Relaxed structures from a DFT study of Ge on Zr's site in PbZrO3 (Pbam)

They can include metastable forms and reference structures, such as a clean host or a free molecule. Learned potentials proposed many of the starting structures, and made any amorphous part.

A periodic cell (GeO48Pb16Zr15, charge -2), relaxed in r2SCAN with forces of up to 0.24 eV/Å left:
80
Lattice="-5.9157 0 8.2202 5.9157 0 8.2202 0 11.8259 0" pbc="T T T"
O -0.269 9.091 1.791
O 0.242 2.458 1.926
Ge 1.419 4.494 2.056
Zr -1.462 7.426 2.074
Zr 1.469 10.339 2.066
O 0.161 6.341 2.385
O -0.078 11.72 2.501
Pb 1.156 1.564 3.902
Pb 1.666 7.32 3.936
O -1.402 1.78 4.124
Pb -1.782 4.473 4.101
O -1.669 7.833 4.132
O 1.292 9.967 4.127
Pb -1.222 10.427 4.111
O 1.728 4.043 4.186
O -2.893 5.886 5.683
O 3.029 5.859 5.92
O -0.054 11.775 5.88
O -0.001 5.915 5.997
O -2.972 11.815 6.03
Zr 1.52 10.358 6.134
O 2.979 11.784 6.056
Zr -1.53 1.465 6.158
Zr 4.368 1.455 6.17
Zr 1.428 4.45 6.162
Zr -1.438 7.38 6.163
Zr -4.397 10.35 6.196
O 0.154 2.84 6.443
O -2.786 3.077 6.401
O -3.193 8.697 6.366
O 3.093 3.018 6.534
O 2.81 8.775 6.471
O -0.161 8.96 6.468
O -4.008 4.918 8.085
O -1.202 1.131 8.241
O 4.73 1.076 8.216
Pb 1.207 1.551 8.186
Pb -1.779 4.373 8.243
Pb 4.157 4.38 8.188
O 1.802 4.779 8.238
O -1.808 7.093 8.218
O 4.169 7.077 8.238
Pb 1.751 7.442 8.166
Pb -1.203 10.302 8.162
Pb 4.629 10.283 8.191
O -4.742 10.708 8.23
O 1.154 10.685 8.227
Pb -4.71 1.53 8.252
Pb -4.246 7.322 8.269
O 3.145 3.062 9.989
O 2.691 8.725 10.022
O -0.264 9.054 10.04
O 0.215 2.81 10.058
O -2.665 3.129 10.087
O -3.227 8.678 10.155
Zr -1.545 1.437 10.28
Zr 4.361 1.443 10.266
Zr 1.437 4.442 10.28
Zr -1.429 7.37 10.277
Zr 1.482 10.349 10.275
O -3.061 0.061 10.414
O 0.033 5.931 10.382
O 2.941 11.758 10.465
O -0.011 0.016 10.682
O -2.915 5.92 10.68
O 3.03 5.868 10.656
Pb -1.869 4.398 12.189
Pb 1.144 1.422 12.323
O -1.365 1.829 12.346
O 1.677 4.059 12.316
O -1.496 7.746 12.335
O 1.285 9.975 12.345
Pb 1.786 7.397 12.389
Pb -1.158 10.274 12.384
O 0.019 0.026 14.007
O 0.11 6.018 14.27
Zr 1.426 4.442 14.373
Zr -1.444 7.353 14.359
O -0.237 9.063 14.601
O 0.127 2.878 14.661

A periodic cell (GeO48Pb16Zr15, charge +2), relaxed in r2SCAN with forces of up to 0.18 eV/Å left:
80
Lattice="-5.9157 0 8.2202 5.9157 0 8.2202 0 11.8259 0" pbc="T T T"
O -0.149 8.969 1.832
O 0.201 3.025 1.864
Zr -1.47 1.494 2.069
Ge 1.455 4.406 2.089
Zr -1.346 7.267 2.051
O 0.182 5.848 2.177
O 0.127 0.071 2.403
O 1.564 4.201 3.981
Pb 1.574 7.174 3.989
O -1.352 1.836 4.133
O -1.56 7.65 4.099
O 1.279 9.972 4.136
Pb -1.109 10.301 4.098
Pb 1.155 1.525 4.226
Pb -1.751 4.353 4.221
O 2.924 6.016 5.71
O -0.118 11.766 5.862
O -3.17 0.124 5.988
O -3.011 5.935 5.984
O -0.016 5.87 5.972
O 2.752 0.17 6.107
Zr 1.439 4.452 6.146
Zr -1.595 1.416 6.198
Zr 4.337 1.436 6.159
Zr -1.415 7.36 6.172
Zr -4.396 10.292 6.191
Zr 1.55 10.332 6.162
O 0.234 2.779 6.328
O 3.189 3.144 6.297
O -2.726 3.15 6.392
O -3.049 8.816 6.388
O -0.116 8.949 6.429
O 2.901 8.857 6.569
O 4.78 1.227 8.208
Pb 1.194 1.511 8.176
O 1.744 4.74 8.198
O 4.17 6.992 8.222
Pb -4.222 7.391 8.186
Pb 1.782 7.424 8.225
Pb 4.741 10.246 8.226
Pb -1.211 10.261 8.17
O -4.65 10.735 8.242
O -1.265 1.184 8.275
Pb -4.669 1.66 8.325
Pb -1.832 4.362 8.291
Pb 4.21 4.356 8.297
O -1.652 7.113 8.26
O 1.182 10.677 8.254
O -4.212 4.615 8.4
O -3.203 8.638 10.032
O 0.102 2.849 10.096
O 3.091 3.038 10.054
O 2.804 8.678 10.07
O -0.282 9.121 10.128
O -2.923 3.037 10.169
Zr 1.677 10.372 10.232
Zr -1.512 1.52 10.345
Zr 1.424 4.449 10.288
Zr -1.487 7.351 10.263
Zr -4.354 10.31 10.302
O 3.079 11.795 10.406
O 0.048 5.998 10.518
O -2.973 5.824 10.596
O 3.008 5.861 10.585
O 0.086 0.013 10.712
O -2.596 11.453 10.791
Pb -0.977 10.327 11.983
Pb 1.814 7.344 12.245
Pb -1.815 4.376 12.349
O 1.288 9.909 12.301
Pb 1.22 1.565 12.425
O -1.304 1.861 12.362
O 1.628 4.119 12.371
O -1.526 8.205 12.366
O -0.356 11.465 13.798
O -0.084 5.843 14.243
Zr 1.398 4.452 14.425
Zr -1.439 7.416 14.393
O 0.298 2.668 14.558
O -0.015 8.834 14.855

A periodic cell (GeO48Pb16Zr15, charge +1, atomic moments summing to 0.9 μB), relaxed in r2SCAN with forces of up to 0.24 eV/Å left:
80
Lattice="-5.9157 0 8.2202 5.9157 0 8.2202 0 11.8259 0" pbc="T T T"
O -0.094 8.904 1.75
O 0.34 2.953 1.943
Zr -1.41 7.373 2.039
Ge 1.312 4.555 2.099
O -0.061 5.764 2.196
O 0.007 11.824 2.39
Pb 1.193 1.663 4.022
O 1.556 4.177 3.957
Pb -1.735 4.451 3.955
O -1.298 1.847 4.12
O -1.643 7.69 4.098
O 1.334 9.95 4.098
Pb 1.763 7.394 4.211
Pb -1.119 10.421 4.172
O -2.999 5.92 5.843
O 2.946 5.884 5.807
O 0.006 11.783 5.806
O -2.893 0.017 6.02
O 0.033 5.937 5.984
O 3.037 11.785 6.041
Zr 1.424 4.461 6.137
Zr -1.476 1.516 6.186
Zr 4.427 1.483 6.164
O 3.158 3.088 6.245
Zr -1.421 7.359 6.153
Zr -4.314 10.404 6.169
Zr 1.572 10.386 6.15
O 0.26 2.774 6.315
O 2.752 8.678 6.347
O -3.123 8.721 6.424
O -0.172 8.97 6.406
O -2.721 3.137 6.588
O -1.077 1.11 8.215
O 4.761 1.314 8.239
Pb 1.29 1.549 8.179
Pb 4.198 4.401 8.184
O 1.76 4.65 8.19
O -1.794 6.891 8.208
O 4.148 6.991 8.21
Pb -4.239 7.526 8.237
Pb 1.745 7.473 8.223
Pb -1.147 10.31 8.198
Pb 4.792 10.293 8.194
O -4.677 10.62 8.218
O 1.229 10.654 8.217
Pb -4.611 1.764 8.295
O -4.318 4.58 8.395
Pb -2.001 4.529 8.5
O -3.076 8.728 9.976
O -0.079 8.844 9.992
O 2.873 8.761 9.985
O 0.313 2.697 10.089
O -2.687 3.068 10.067
O 3.235 3.174 10.132
Zr -1.442 1.391 10.266
Zr 4.387 1.474 10.277
Zr 1.408 4.444 10.257
O -0.19 5.717 10.298
Zr -1.433 7.404 10.278
Zr -4.346 10.377 10.28
Zr 1.593 10.352 10.286
O -2.935 0.003 10.421
O 2.944 0.069 10.392
O -3.141 5.752 10.446
O 2.883 5.944 10.616
O -0.024 11.687 10.64
Pb -1.874 4.401 12.237
Pb 1.2 1.58 12.331
O -1.249 1.786 12.314
O 1.606 4.078 12.348
O -1.66 7.583 12.296
O 1.402 9.963 12.332
Pb 1.825 7.417 12.389
Pb -1.109 10.389 12.412
O -0.006 11.751 14.032
O -0.014 5.862 14.297
Zr 1.446 4.465 14.379
Zr -1.417 7.346 14.381
O 0.277 2.759 14.551
O -0.163 8.953 14.617

A periodic cell (GeO96Pb32Zr31), relaxed in r2SCAN:
160
Lattice="0 11.8259 -8.2202 0 -11.8259 -8.2202 -11.8314 0 -8.2202" pbc="T T T"
O -8.872 -0.001 -22.447
O -11.815 0.056 -22.263
Pb -10.682 1.602 -20.669
O -10.527 -1.854 -20.569
O -5.917 0.004 -18.894
O -8.844 -0.029 -18.645
Zr -10.421 -7.382 -18.479
Zr -10.299 -1.453 -18.512
Zr -7.459 1.471 -18.52
Zr -10.42 4.454 -18.549
O -9.085 -3.1 -18.261
O -6.126 -2.81 -18.262
O -11.652 2.826 -18.302
O -5.734 2.817 -18.254
O -8.717 3.09 -18.339
O -7.701 -4.782 -16.452
Pb -7.147 -1.521 -16.465
O -7.112 1.151 -16.455
Pb -10.63 1.545 -16.472
Pb -4.716 1.536 -16.468
Pb -7.697 4.389 -16.478
O -10.09 4.733 -16.476
O -7.708 7.033 -16.458
Pb -10.097 7.449 -16.468
Pb -10.602 -10.142 -16.371
Pb -10.104 -4.412 -16.427
O -10.656 -1.125 -16.45
O -4.759 -1.143 -16.448
Pb -7.745 -7.412 -16.347
O -10.155 -7.19 -16.31
O -9.069 -3.105 -14.664
O -3.152 -3.076 -14.652
O -11.537 -8.858 -14.569
O -6.105 -2.86 -14.641
O -11.638 2.8 -14.622
O -5.72 2.804 -14.639
O -8.689 3.104 -14.623
O -2.745 3.12 -14.608
O -9.065 8.74 -14.648
O -8.754 -8.709 -14.522
Zr -7.464 -10.358 -14.392
Zr -4.51 -7.37 -14.399
Ge -10.408 -7.343 -14.388
Zr -7.355 -4.429 -14.407
Zr -10.298 -1.471 -14.39
Zr -4.392 -1.463 -14.394
Zr -7.463 1.471 -14.394
Zr -1.564 1.461 -14.393
Zr -10.426 4.448 -14.393
Zr -4.5 4.44 -14.399
Zr -7.351 7.371 -14.398
Zr -10.298 10.368 -14.406
O -11.776 -6.029 -14.292
O -5.992 -5.959 -14.255
O -2.972 0.026 -14.257
O -5.92 5.911 -14.252
O -8.881 -0.003 -14.236
O -9.015 -6.006 -14.143
O -2.994 -5.892 -14.021
O -5.943 -0.017 -14.008
O -8.892 5.908 -14.031
O -2.95 5.908 -14.033
O -10.289 -7.635 -12.472
Pb -7.786 -7.415 -12.461
Pb -4.76 -10.361 -12.355
Pb -10.081 -4.513 -12.365
O -7.62 -4.153 -12.369
O -1.326 1.851 -12.351
Pb -1.759 4.427 -12.385
Pb -4.091 7.37 -12.367
O -7.221 -9.987 -12.346
O -4.299 -7.749 -12.348
Pb -1.824 -7.396 -12.339
Pb -4.123 -4.445 -12.326
O -1.639 -4.073 -12.342
O -10.524 -1.868 -12.346
O -4.59 -1.832 -12.345
Pb -1.137 -1.457 -12.326
Pb -7.082 -1.446 -12.309
Pb -10.695 1.479 -12.336
Pb -4.781 1.492 -12.319
O -7.252 1.855 -12.339
O -10.231 4.1 -12.317
O -4.303 4.081 -12.346
Pb -7.741 4.446 -12.328
Pb -10.041 7.395 -12.323
O -7.581 7.722 -12.339
O -4.595 9.996 -12.344
Pb -7.074 10.364 -12.349
O -2.974 -5.906 -10.679
O -5.935 -0.005 -10.661
O -0.012 -0.01 -10.661
O -2.967 5.913 -10.661
O -8.907 -5.912 -10.649
O -8.902 5.905 -10.596
O -8.868 -0.009 -10.484
O -5.923 5.92 -10.451
O -5.914 -5.902 -10.418
O -0.017 -5.924 -10.402
O -2.966 -0.004 -10.446
O -0.006 5.92 -10.432
Zr -1.538 -10.356 -10.284
Zr -4.504 -7.378 -10.288
Zr -7.358 -4.463 -10.304
Zr -1.43 -4.448 -10.291
Zr -10.295 -1.461 -10.29
Zr -4.382 -1.47 -10.291
Zr -7.471 1.483 -10.28
Zr -1.533 1.459 -10.296
Zr -4.501 4.452 -10.299
Zr -7.347 7.379 -10.283
Zr -1.434 7.371 -10.288
Zr -4.386 10.361 -10.289
O -2.768 -8.725 -10.073
O -6.135 -2.818 -10.083
O -11.638 2.806 -10.065
O -5.723 2.803 -10.06
O -3.159 8.727 -10.06
O -9.076 -3.096 -10.034
O -3.162 -3.106 -10.038
O -0.205 -2.82 -10.039
O -8.709 3.096 -10.028
O -2.786 3.078 -10.033
O -0.206 9.006 -10.035
O -1.161 -10.591 -8.21
Pb -1.706 -7.45 -8.22
O -4.135 -7.067 -8.233
O -1.778 -4.799 -8.231
Pb -4.16 -4.398 -8.209
Pb -7.127 -1.544 -8.237
Pb -1.205 -1.549 -8.219
O -10.645 -1.152 -8.237
O -4.744 -1.164 -8.235
O -7.129 1.155 -8.228
O -1.174 1.156 -8.235
Pb -4.715 1.541 -8.236
Pb -1.76 4.371 -8.246
O -4.147 4.777 -8.234
O -1.793 7.05 -8.231
Pb -4.176 7.444 -8.237
Pb -1.194 10.3 -8.247
O -0.155 -2.88 -6.456
O -3.109 -3.105 -6.403
O -6.104 -2.834 -6.417
O -5.751 2.827 -6.429
O -2.783 3.09 -6.422
O -0.205 9.022 -6.427
Zr -1.362 -4.521 -6.183
Zr -4.369 -1.488 -6.178
Zr -1.545 1.461 -6.177
Zr -1.434 7.387 -6.176
O -2.975 0.003 -6.038
O -0.019 5.912 -6.035
O -5.931 -0.002 -5.809
O -0.025 -0.033 -5.797
O -1.586 -4.124 -4.138
Pb -1.153 -1.49 -4.115
O -1.337 1.834 -4.122
O -0.024 -0.021 -2.463
O -2.964 0.002 -2.183

A periodic cell (GeO96Pb32Zr31, charge +2), relaxed in r2SCAN:
160
Lattice="0 11.8259 -8.2202 0 -11.8259 -8.2202 -11.8314 0 -8.2202" pbc="T T T"
O -8.866 0.015 -22.458
O -11.825 0.023 -22.273
O -10.291 4.157 -20.68
O -10.506 -1.846 -20.553
Pb -10.682 1.596 -20.634
O -5.954 -0.059 -18.843
O -8.844 -0.022 -18.622
Zr -10.417 -7.343 -18.485
Zr -10.284 -1.454 -18.51
Zr -7.445 1.478 -18.517
Zr -10.433 4.443 -18.514
O -8.699 3.107 -18.363
O -11.623 2.786 -18.324
O -5.7 2.771 -18.276
O -6.104 -2.884 -18.211
O -9.019 -3.072 -18.138
O -7.81 -5.092 -16.487
Pb -10.281 -4.285 -16.458
Pb -7.154 -1.47 -16.505
Pb -10.608 1.515 -16.46
Pb -7.691 4.393 -16.473
O -10.118 4.704 -16.451
O -7.721 7.04 -16.457
Pb -10.11 7.475 -16.465
O -10.638 -1.135 -16.443
O -4.763 -1.12 -16.427
O -7.113 1.183 -16.436
Pb -4.714 1.523 -16.443
Pb -10.567 -10.136 -16.329
O -10.279 -7.182 -16.257
Pb -8.039 -7.189 -16.062
O -9.006 -3.113 -14.756
O -8.46 -8.72 -14.684
O -6.047 -3.01 -14.701
O -3.115 -3.043 -14.685
O -6.314 -6.29 -14.573
O -11.592 2.747 -14.57
O -5.697 2.752 -14.575
O -8.657 3.134 -14.593
O -2.728 3.133 -14.562
O -9.058 8.726 -14.62
O -11.49 -8.872 -14.509
Zr -4.539 -7.418 -14.43
Zr -7.421 -4.403 -14.39
Zr -10.301 -1.461 -14.371
Zr -4.398 -1.47 -14.383
Zr -7.458 1.475 -14.359
Zr -1.577 1.451 -14.381
Zr -10.426 4.429 -14.378
Zr -4.51 4.436 -14.389
Zr -7.35 7.386 -14.408
Zr -10.274 10.375 -14.389
Ge -10.614 -7.247 -14.293
O -2.992 0.03 -14.26
O -9.113 -6.094 -14.197
O -8.908 0.016 -14.234
O -6.02 5.821 -14.246
O -3.116 -5.855 -14.056
O -6.003 -0.084 -13.985
O -8.937 5.921 -14.01
O -3.041 5.946 -14.01
O -4.362 -7.733 -12.357
Pb -7.808 -7.43 -12.401
Pb -1.851 -7.433 -12.365
O -7.573 -4.297 -12.394
Pb -1.804 4.416 -12.355
Pb -7.674 4.503 -12.401
Pb -10.086 7.367 -12.403
Pb -4.717 -10.287 -12.349
O -7.215 -10.001 -12.347
Pb -4.108 -4.436 -12.279
O -1.685 -4.091 -12.33
O -10.507 -1.87 -12.337
O -4.594 -1.847 -12.336
Pb -1.123 -1.452 -12.348
Pb -7.083 -1.373 -12.262
Pb -10.656 1.531 -12.316
Pb -4.757 1.55 -12.281
O -1.3 1.812 -12.347
O -7.31 1.86 -12.275
O -10.187 4.025 -12.28
O -4.327 4.065 -12.335
Pb -4.146 7.347 -12.301
O -7.565 7.701 -12.335
O -4.552 9.957 -12.308
Pb -7.059 10.36 -12.277
Pb -10.132 -4.423 -12.147
O -3.018 -5.894 -10.656
O -8.981 5.95 -10.681
O -3.001 5.925 -10.651
O -8.928 -5.919 -10.61
O -0.032 -0.062 -10.628
O -5.985 -0.04 -10.65
O -0.004 5.927 -10.466
O -5.951 -5.961 -10.383
O -0.066 -5.997 -10.397
O -3 0.023 -10.432
O -8.9 0.109 -10.399
O -5.975 5.863 -10.433
Zr -1.506 -10.352 -10.258
Zr -4.5 -7.391 -10.277
Zr -7.339 -4.484 -10.286
Zr -1.446 -4.465 -10.276
Zr -4.374 -1.476 -10.287
Zr -10.277 -1.404 -10.268
Zr -1.524 1.457 -10.29
Zr -4.511 4.449 -10.279
Zr -7.382 7.361 -10.318
Zr -1.451 7.379 -10.265
Zr -4.367 10.37 -10.262
Zr -7.403 1.535 -10.195
O -2.721 -8.703 -10.121
O -9.099 -3.127 -10.137
O -6.107 -2.86 -10.065
O -11.498 2.728 -10.103
O -5.616 2.709 -10.099
O -2.735 3.099 -10.086
O -3.138 -3.095 -10.025
O -0.139 -2.905 -9.985
O -3.133 8.748 -9.967
O -0.178 8.977 -10.028
O -8.46 3.335 -9.642
O -1.132 -10.528 -8.193
Pb -1.72 -7.436 -8.206
O -4.138 -7.118 -8.221
O -1.789 -4.846 -8.224
Pb -4.169 -4.397 -8.214
Pb -7.089 -1.547 -8.236
Pb -1.181 -1.523 -8.208
O -10.605 -1.196 -8.224
O -4.735 -1.159 -8.222
O -6.987 1.04 -8.213
O -1.174 1.182 -8.224
Pb -4.568 1.471 -8.24
Pb -1.752 4.366 -8.241
O -4.134 4.682 -8.237
O -1.762 7.003 -8.215
Pb -4.189 7.461 -8.203
Pb -1.178 10.273 -8.224
O -0.096 -2.95 -6.503
O -3.074 -3.073 -6.45
O -6.042 -2.9 -6.432
O -5.566 2.634 -6.359
O -2.73 3.127 -6.357
O -0.183 8.972 -6.409
Zr -1.452 -4.457 -6.151
Zr -7.339 1.364 -6.178
Zr -1.524 1.453 -6.158
Zr -1.453 7.368 -6.17
Zr -4.357 -1.497 -6.142
O -0.119 -6.038 -5.979
O -3.006 0.038 -6.038
O -0.07 5.851 -5.964
O -0.065 -0.108 -5.84
O -5.929 -0.113 -5.74
O -1.64 -4.085 -4.111
Pb -1.167 -1.449 -4.055
O -1.308 1.809 -4.106
O -0.039 -0.068 -2.425
O -2.944 0.008 -2.151

A periodic cell (GeO96Pb32Zr31, charge +4), relaxed in r2SCAN with forces of up to 0.12 eV/Å left:
160
Lattice="0 11.8259 -8.2202 0 -11.8259 -8.2202 -11.8314 0 -8.2202" pbc="T T T"
Zr -10.282 -1.427 -22.588
O -8.861 0.047 -22.358
O -11.782 0.061 -22.203
O -10.527 -1.86 -20.532
Pb -10.681 1.407 -20.482
O -6.011 0.072 -18.979
O -8.903 0.07 -18.728
O -11.804 5.964 -18.682
Zr -10.28 -1.455 -18.463
O -8.706 3.19 -18.525
Zr -10.424 -7.377 -18.445
Zr -7.437 1.49 -18.432
Zr -10.499 4.455 -18.438
O -9.029 -3.066 -18.265
O -6.119 -2.787 -18.287
O -11.674 2.842 -18.276
O -5.724 2.807 -18.182
Pb -10.141 -4.407 -16.486
Pb -7.159 -1.5 -16.501
O -4.757 -1.116 -16.459
O -10.07 4.733 -16.474
O -7.699 6.985 -16.47
Pb -10.629 -10.315 -16.439
O -7.615 -4.713 -16.376
O -10.521 -1.147 -16.383
O -7.221 1.134 -16.422
O -1.171 1.138 -16.43
Pb -10.695 1.529 -16.402
Pb -4.628 1.598 -16.443
Pb -7.676 4.49 -16.361
Pb -10.128 7.482 -16.377
Pb -7.731 -7.396 -16.339
O -10.114 -7.095 -16.213
O -11.718 -8.888 -14.67
O -11.729 2.882 -14.661
O -2.853 3.023 -14.688
O -9.15 -3.283 -14.553
O -3.188 -3.143 -14.582
O -0.214 -2.763 -14.592
O -6.199 -2.619 -14.556
O -5.798 2.825 -14.618
O -8.8 2.971 -14.598
O -9.082 8.712 -14.594
Zr -4.291 -1.453 -14.451
Zr -7.436 -10.326 -14.423
O -8.869 -8.601 -14.438
Ge -10.559 -7.534 -14.433
Zr -4.505 -7.359 -14.362
Zr -7.287 -4.381 -14.383
Zr -1.531 1.483 -14.365
Zr -4.479 4.442 -14.382
Zr -7.33 7.371 -14.381
O -11.625 -5.975 -14.256
Zr -10.273 -1.551 -14.325
O -2.898 -0.025 -14.252
Zr -7.421 1.532 -14.336
Zr -10.418 4.429 -14.33
O -5.868 5.945 -14.253
O -11.744 5.981 -14.259
O -5.701 -5.678 -14.228
O -8.799 5.824 -14.1
O -2.872 -5.959 -13.997
O -11.735 0.008 -14.039
O -2.905 5.863 -14.03
O -8.53 -0.383 -13.863
O -5.841 0.035 -13.927
O -8.475 -5.954 -13.667
Pb -6.903 -1.422 -12.62
O -10.373 -7.636 -12.519
O -7.236 -9.571 -12.35
Pb -10.211 -4.605 -12.443
Pb -4.137 -4.472 -12.4
Pb -1.135 -1.535 -12.368
Pb -4.07 7.39 -12.372
O -4.634 10.042 -12.36
Pb -7.101 10.36 -12.357
Pb -4.649 -10.371 -12.275
O -4.283 -7.744 -12.328
Pb -8.153 -7.604 -12.333
Pb -1.812 -7.379 -12.255
O -1.553 -4.079 -12.317
O -7.403 -3.528 -12.284
O -10.578 -1.915 -12.299
O -4.63 -1.868 -12.349
O -1.396 1.835 -12.313
O -7.268 1.911 -12.304
O -4.279 4.051 -12.323
O -10.229 4.152 -12.27
Pb -1.781 4.405 -12.25
Pb -10.039 7.434 -12.333
O -7.562 7.654 -12.327
Pb -10.69 1.438 -12.209
Pb -4.696 1.556 -12.227
Pb -7.711 4.492 -12.239
O -8.819 -5.975 -10.869
O -6.247 -0.301 -10.831
O -6.007 -5.946 -10.555
O -2.979 -5.897 -10.606
O -0.029 -0.01 -10.618
O -2.983 5.918 -10.644
O -8.899 5.922 -10.462
O -9.046 0.102 -10.436
O -3.154 0.104 -10.402
O -5.955 5.866 -10.411
Zr -1.563 -10.38 -10.26
Zr -4.554 -7.345 -10.289
O -0.024 -5.939 -10.341
Zr -7.347 -4.401 -10.285
Zr -1.424 -4.443 -10.268
Zr -10.307 -1.506 -10.275
Zr -4.408 -1.53 -10.263
Zr -1.592 1.424 -10.265
Zr -7.524 1.471 -10.283
Zr -4.502 4.438 -10.261
Zr -7.336 7.385 -10.261
Zr -1.442 7.396 -10.268
Zr -4.4 10.342 -10.303
O -5.656 2.678 -10.096
O -3.135 8.775 -10.124
O -2.795 -8.74 -10.029
O -9.04 -3.101 -9.955
O -3.081 -3.012 -9.993
O -0.131 -2.845 -9.962
O -11.629 2.783 -10.034
O -8.692 3.117 -9.985
O -2.765 3.104 -10.006
O -0.185 8.99 -9.981
O -5.977 -2.978 -9.822
Pb -1.762 -7.465 -8.251
O -4.203 -7.06 -8.225
O -1.741 -4.758 -8.198
Pb -4.173 -4.406 -8.208
Pb -7.144 -1.551 -8.243
Pb -1.187 -1.587 -8.18
O -10.645 -1.137 -8.198
O -4.796 -1.034 -8.227
O -1.198 1.136 -8.216
O -7.171 1.186 -8.218
Pb -4.645 1.567 -8.166
Pb -1.759 4.351 -8.159
O -4.149 4.812 -8.216
O -1.792 7.085 -8.22
Pb -4.17 7.361 -8.233
Pb -1.198 10.294 -8.216
O -5.87 2.986 -6.499
O -3.117 -3.086 -6.381
O -0.141 -2.878 -6.409
O -6.127 -2.788 -6.424
O -2.851 3.032 -6.44
Zr -1.355 -4.546 -6.178
Zr -4.371 -1.479 -6.179
Zr -1.401 7.364 -6.156
Zr -1.537 1.462 -6.137
O -2.962 -0.011 -6.003
O -5.963 0.136 -5.737
O -1.561 -4.128 -4.133
Pb -1.162 -1.51 -4.123
O -1.347 1.82 -4.098
O -0.066 -0.048 -2.431
O -3.08 0.084 -2.226

A periodic cell (GeO96Pb32Zr31, charge -2), relaxed in r2SCAN:
160
Lattice="0 11.8259 -8.2202 0 -11.8259 -8.2202 -11.8314 0 -8.2202" pbc="T T T"
O -11.591 2.334 -22.731
O -8.998 0.094 -22.505
Pb -10.633 1.681 -20.804
O -10.491 -1.827 -20.56
O -10.221 4.106 -20.563
O -5.871 0.011 -18.865
O -11.771 -5.861 -18.772
O -8.78 -0.099 -18.591
Zr -10.294 -1.464 -18.524
Zr -7.455 1.466 -18.519
Zr -10.415 4.473 -18.515
O -9.11 -3.164 -18.327
O -6.167 -2.768 -18.325
O -11.701 -8.925 -18.2
O -5.759 2.841 -18.218
O -11.691 2.86 -18.236
O -8.745 3.036 -18.239
O -9.878 -6.804 -16.71
O -7.709 -4.737 -16.473
Pb -10.11 -4.424 -16.484
Pb -7.136 -1.534 -16.473
O -4.745 -1.173 -16.456
O -7.08 1.1 -16.453
O -1.219 1.09 -16.47
Pb -10.616 1.543 -16.478
Pb -4.705 1.513 -16.479
Pb -7.667 4.39 -16.496
O -10.065 4.772 -16.461
O -7.671 7.039 -16.45
Pb -10.065 7.472 -16.451
Pb -10.59 -10.256 -16.394
Pb -7.725 -7.419 -16.407
O -10.638 -1.167 -16.44
O -6.076 -2.906 -14.686
O -11.622 2.808 -14.673
O -5.698 2.799 -14.654
O -8.663 3.092 -14.687
O -2.752 3.075 -14.669
O -9.001 8.778 -14.69
O -8.459 -8.707 -14.566
O -9.049 -3.068 -14.567
O -3.117 -3.097 -14.648
Zr -4.507 -7.391 -14.404
Zr -7.375 -4.443 -14.383
Zr -10.302 -1.471 -14.397
Zr -4.42 -1.511 -14.38
Zr -1.582 1.406 -14.407
Zr -7.445 1.457 -14.409
Zr -10.407 4.441 -14.419
Zr -4.473 4.432 -14.394
Zr -7.321 7.381 -14.408
Zr -10.316 10.341 -14.377
Ge -10.554 -7.055 -14.277
O -6.027 -6.019 -14.28
O -5.892 5.903 -14.273
O -3.041 -0.047 -14.205
O -8.923 0.051 -14.226
O -0.208 -0.299 -14.08
O -8.976 -5.864 -13.984
O -3.009 -5.911 -14.03
O -5.97 -0.067 -14.017
O -11.814 0.051 -13.993
O -8.876 5.931 -14.046
O -2.896 5.889 -13.997
O -11.739 -5.556 -13.838
Pb -7.788 -7.473 -12.57
Pb -4.753 -10.349 -12.416
Pb -1.786 -7.381 -12.389
O -1.643 -4.1 -12.351
Pb -10.622 1.417 -12.384
O -7.239 1.81 -12.363
O -10.151 4.046 -12.399
O -4.269 4.057 -12.354
Pb -7.708 4.448 -12.4
O -7.472 7.796 -12.374
O -7.238 -10.043 -12.338
O -4.285 -7.742 -12.331
Pb -4.106 -4.457 -12.295
Pb -10.135 -4.423 -12.318
O -7.442 -4.097 -12.336
O -4.614 -1.897 -12.329
O -10.517 -1.796 -12.325
Pb -7.112 -1.45 -12.299
Pb -1.217 -1.402 -12.276
Pb -4.753 1.453 -12.328
O -1.36 1.72 -12.336
Pb -1.768 4.518 -12.342
Pb -10.052 7.369 -12.329
Pb -4.138 7.405 -12.305
O -4.582 9.961 -12.34
Pb -7.07 10.32 -12.239
O -8.812 5.927 -10.863
O -11.794 0.05 -10.673
O -5.928 -0.037 -10.697
O -2.922 5.865 -10.698
O -8.887 -5.896 -10.594
O -2.926 -5.937 -10.632
O -0.06 -0.086 -10.547
O -8.835 -0.02 -10.48
O -0.014 5.944 -10.491
O -5.84 -5.867 -10.359
O -2.996 0.017 -10.431
O -5.872 5.937 -10.44
Zr -4.484 -7.394 -10.288
Zr -7.344 -4.488 -10.31
Zr -1.4 -4.458 -10.285
Zr -4.388 -1.479 -10.283
Zr -10.297 -1.441 -10.273
Zr -7.451 1.481 -10.3
Zr -1.515 1.474 -10.303
Zr -10.397 4.439 -10.339
Zr -4.487 4.427 -10.302
Zr -7.343 7.357 -10.312
Zr -1.442 7.414 -10.27
Zr -4.361 10.376 -10.285
O -3.145 -3.113 -10.05
O -5.684 2.766 -10.129
O -8.683 3.084 -10.106
O -2.791 -8.759 -9.995
O -9.003 -3.021 -9.977
O -0.169 -2.856 -10.034
O -6.088 -2.838 -9.982
O -2.787 3.068 -10.018
O -3.219 8.673 -10.022
O -0.179 9.008 -10.034
Pb -4.197 -4.42 -8.256
Pb -7.158 -1.602 -8.264
Pb -1.196 -1.478 -8.301
O -7.059 1.16 -8.254
Pb -4.651 1.499 -8.272
Pb -1.728 -7.473 -8.243
O -4.101 -7.042 -8.22
O -1.694 -4.782 -8.207
O -10.663 -1.085 -8.229
O -4.712 -1.089 -8.239
O -1.195 1.131 -8.216
Pb -1.735 4.374 -8.248
O -4.154 4.741 -8.237
O -1.807 7.012 -8.238
Pb -4.191 7.429 -8.19
Pb -1.192 10.328 -8.133
O -6.053 -2.86 -6.516
O -0.069 8.835 -6.522
O -3.177 -3.1 -6.43
O -2.723 3.13 -6.397
O -0.266 -2.69 -6.345
O -5.601 2.703 -6.332
Zr -1.458 -4.366 -6.153
Zr -4.397 -1.473 -6.189
Zr -7.422 1.403 -6.207
Zr -1.528 1.472 -6.171
Zr -1.422 7.365 -6.175
O -2.966 0.011 -6.015
O -0.067 5.824 -6
O -5.924 -0.057 -5.779
O -1.741 -3.971 -4.079
Pb -1.168 -1.438 -4.142
O -1.332 1.868 -4.12
O -2.915 -0.035 -2.227
Zr -1.508 1.468 -2.071
